Simulation summary

compound & space group & functional & result & expt. \\
\hline
tetragonal Ti$_{2}$Ag & I4/mmm, #139 & r2SCANh & lattice constant a 2.936 Å; lattice constant c 11.835 Å & a = 2.96, c = 11.85 Å (MoSi2 type (C11b), converted to the accepted unit cell) \\
gillespite (BaFeSi$_{4}$O$_{10}$) & - & RPBE & lattice constant a 7.648 Å; lattice constant c 16.751 Å & a = 7.516, c = 16.077 Å (diffraction) \\
chalcopyrite silver indium ditelluride & - & revPBE+D3 & lattice constant a 6.447 Å; lattice constant c 12.708 Å & a = 6.44, c = 12.634 Å (experiment) \\
orthorhombic Ba$_{2}$GdInSe$_{5}$ & Cmc2$_{1}$, #36 & r2SCAN meta-GGA & lattice constant a 4.308 Å; lattice constant b 19.059 Å; lattice constant c 13.442 Å & a = 4.269, b = 18.79, c = 13.269 Å (153 K, diffraction, on the paper's own axes) \\
FeB-type YNi & - & r2SCAN meta-GGA & lattice constant a 7.184 Å; lattice constant b 4.072 Å; lattice constant c 5.493 Å & a = 7.156, b = 4.124, c = 5.515 Å (diffraction, on the paper's own axes) \\
hexagonal holmium diboride & P6/mmm, #191 & r2SCAN+D4 & lattice constant a 3.270 Å; lattice constant c 3.812 Å & a = 3.283, c = 3.815 Å (polycrystal, powder X-ray diffraction) \\
hexagonal Ti$_{2}$InC & P6$_{3}$/mmc, #194 & LAK & lattice constant a 3.159 Å; lattice constant c 14.327 Å & a = 3.13, c = 14.06 Å (MAX phase) \\
orthorhombic BaI2 & Pnma & DFT (PBEsol) & lattice constant a 8.764 Å; lattice constant c 10.574 Å & a = 8.922, b = 5.304, c = 10.695 Å (quoted from Brackett et al., on the paper's own axes) \\
alpha-K$_{2}$Hg$_{3}$Sn$_{2}$S$_{8}$ & - & DFT (PBEsol) & lattice constant a 19.585 Å; lattice constant b 9.868 Å; lattice constant c 8.511 Å & a = 19.563, b = 9.853, c = 8.467 Å (293 K, diffraction, on the paper's own axes) \\
cubic Ni$_{2}$TiSn & Fm$\bar{3}$m, #225 & r2SCAN+D3 & lattice constant a 6.033 Å & a = 6.089 Å (AlCu2Mn type, powder) \\
A7 elemental antimony & - & vdW-DF3-opt2 & lattice constant a 4.363 Å; lattice constant c 11.325 Å & a = 4.31, c = 11.25 Å (rhombohedral) \\
bcc vanadium metal & - & r2SCAN0 & lattice constant a 3.018 Å & a = 3.02 Å (cubic) \\
Ca3Al2Si3O12 & Ia-3d & MS2 & lattice constant a 11.836 Å & a = 11.837 Å (100 K, diffraction) \\
YAuGe & P63mc & HSE06 hybrid DFT & lattice constant a 4.439 Å; lattice constant c 7.318 Å & a = 4.41, c = 7.309 Å (diffraction) \\
α-AgGaO2 & R-3m & DFT (PBE) & lattice constant a 3.034 Å; lattice constant c 18.780 Å & a = 2.991, c = 18.555 Å (3-layer polytype, powder XRD) \\
hexagonal Sc$_{5}$Pb$_{3}$ & P6$_{3}$/mcm, #193 & MS2 & lattice constant a 8.485 Å; lattice constant c 6.137 Å & a = 8.467, c = 6.158 Å (diffraction) \\
monoclinic zinc diarsenide & - & optB88-vdW & lattice constant a 9.363 Å; lattice constant b 7.765 Å; lattice constant c 8.119 Å; cell angle β 102.53 degrees & a = 9.287, b = 7.691, c = 8.01 Å (X-ray diffraction, on the paper's own axes) \\
Ba2YInSe5 & Cmc21 & r2SCAN meta-GGA & lattice constant a 4.295 Å; lattice constant b 19.052 Å; lattice constant c 13.468 Å & a = 4.252, b = 18.74, c = 13.271 Å (153 K, diffraction, on the paper's own axes) \\
zircon-type terbium orthovanadate & - & HSEsol & lattice constant a 7.099 Å; lattice constant c 6.225 Å & a = 7.179, c = 6.324 Å (zircon) \\
trigonal Rb$_{3}$Sb$_{2}$Br$_{9}$ & P$\bar{3}$m1, #164 & HSEsol & lattice constant a 7.792 Å; lattice constant c 9.577 Å & a = 7.939, c = 9.718 Å (diffraction) \\
calciotantite (CaTa$_{4}$O$_{11}$) & - & DFT (PBE) & lattice constant a 6.274 Å; lattice constant c 12.373 Å & a = 6.213, c = 12.265 Å (diffraction) \\
tetragonal Ru$_{2}$Ge$_{3}$ & - & DFT (PBE) & lattice constant a 5.781 Å; lattice constant c 9.362 Å & a = 5.709 Å (tetragonal Ru2Si3 type, x-ray diffraction) \\
foordite (tin niobate) & - & r2SCAN+rVV10 & lattice constant a 17.083 Å; lattice constant b 4.879 Å; lattice constant c 5.550 Å; cell angle β 91.02 degrees & SnNb2O6 (C2/c): a = 17.12 Å (film, 20 nm, X-ray diffraction, on the paper's own axes) \\
Sr2ZnSn2OS6 & P-421m & r2SCAN+rVV10 & lattice constant a 9.649 Å; lattice constant c 6.325 Å & a = 9.664, c = 6.33 Å (tetragonal) \\